Task: estimate the PBE+D3(BJ) result for cupric chloride (CuCl2) (space group P4/mmm).
Answer: cell volume per atom 25.0 Å^3/atom
When CuCl2 (C2/m) is measured, the volume is 21.92 Å³/atom (diffraction).

Task: estimate the MACE-MPA-0+D3(BJ) (machine-learned potential) result for Ge1 O7 Sc2 Si1 (space group Cm).
Answer: cell volume per atom 12.1 Å^3/atom

Q: What does rigid-ion Morse (force field) give for scandium aluminate (ScAlO3) (space group I4/mcm) (at p = 12 GPa)?
A: The cell volume per atom is 9.3 Å^3/atom.
In the lab, ScAlO3 (Pnma) at ambient pressure shows a volume of 9.30 Å³/atom (283 K, diffraction).

Task: estimate the GGA-PBE result for Pb2SnTiO6 (space group P4mm).
Answer: cell volume per atom 13.8 Å^3/atom

Task: estimate the GGA-PBEsol result for Hf1 S2 Se2 Zr1 (space group P1) (P1 atomic arrangement with 67% mixed pairs).
Answer: cell volume per atom 29.8 Å^3/atom

Task: estimate the GGA-PBE result for Pb1 S3 Zr1 (space group P4mm).
Answer: cell volume per atom 27.2 Å^3/atom
In experiments on Pb1 S3 Zr1 (Pnma), the volume is 23.63 Å³/atom (diffraction).

Q: What does DFT-LDA give for hafnium diselenide (HfSe2) (space group P6_3/mmc)?
A: The cell volume per atom is 23.2 Å^3/atom.

Task: estimate the GGA-PBE result for Fe3 In6 La1 (space group Pmmn).
Answer: cell volume per atom 21.3 Å^3/atom